First-principles data

crystal, space group, lab value, theory, result
TaCoB4, Cmmm, -, PBE, net magnetic moment 0.00 μB per atom
lithium metagermanate, Cc, Li2GeO3 (Cmc21): volume 10.66 Å³/atom (diffraction), r2SCAN, volume 10.5 Å³ per atom